Computed values

When LaNi2Ge2 (space group I4/mmm) is calculated with MACE-MPA-0 (machine-learned potential), the volume is 18 Å³ per atom. We ran PET-OMat-S (machine-learned potential) on CaCePd2As2 (space group P-3m1) and found that its lowest optical phonon at the zone centre (negative if imaginary) is 69.06 cm⁻¹. We ran vdW-DF-C09 on K2CdTiO4 (space group I-4) (+3.38% shear strain between [001] and [110]) (remark: doubtful: the differences between the cells may be largely numerical noise or rounding) and found that its mean electron mass is 0.68 electron masses. We ran r2SCAN+SOC on LuCu5 (space group F-43m) and found that its calculated band gap is 0.0 eV. When Heusler Ni2CuSn (under uniaxial strain of +1.5% in the [001] direction) is calculated with DFT (PBEsol), the density of states within about 0.2 eV of the Fermi level is 0.540 states/eV per atom, the mean Fermi velocity is 6.191 10⁵ m/s, the energy relative to the unstrained cell is 0.033 meV/atom and the uniaxial stress, positive in tension is -0.043 GPa. When Zn2AlNSe2 (space group Cmc21) is calculated with SevenNet-0+D3(BJ) (machine-learned potential), the volume is 18 Å³ per atom. We ran GAM on Hf4Co2NiPd (space group Pmm2) and found that its density of states within about 0.4 eV of the Fermi level is 0.786 states/eV per atom. When Ag2CuNTe4 (space group I-4) is calculated with r2SCAN+SOC, the density of states within about 0.4 eV of the Fermi level is 0.409 states/eV per atom. We ran PBEsol+DMFT on Sc3Ti3FeBiSb (space group P-6) and found that its largest lasting moment of a d shell in the paramagnet is 0.659 μB, its largest instantaneous moment of a d shell is 1.913 μB and its mass enhancement of the quasiparticles is 1.272. When Ca5Ga4Pb (space group P4/mmm) is calculated with vdW-DF3-opt1 (remark: doubtful: it includes the strain energy of another functional's geometry), the energy of formation is -0.5 eV per atom. We ran DFT (r2SCAN) on Ca2Cu2CoO2S2 (space group I4/mmm) (on the lattice of Sr2Cu2CoO2S2) and found that its spin polarisation near the Fermi level is -75.03 % and its largest spin moment on one atom is 2.060 μB. When LiAlSe2 (space group I-42d) is calculated with DFT (r2SCAN), the volume is 23 Å³ per atom. When A-type Y2O3 (space group P-3m1) is calculated with MS0, the volume is 14 Å³ per atom. Experiment gives Y2O3 (Ia-3) a volume of 15.07 Å³/atom (298 K, diffraction). When FePtPdMn (space group I-4m2) is calculated with SevenNet-l3i5 (machine-learned potential) (remark: not the ground state), the elastic constant C44 is 90.30 GPa, the Poisson's ratio (Hill average) is 0.350, the longitudinal speed of sound in a polycrystal is 4.949 km/s, the transverse speed of sound in a polycrystal is 2.374 km/s and the elastic Debye temperature is 326.5 K. When CB4Cl6O (space group R3m) (at 4 GPa) is calculated with MN12-SX, the calculated band gap is 5.3 eV. We ran optPBE-vdW on Ti3Ru3C4 (space group P3m1) and found that its energy of formation is 0.0 eV per atom.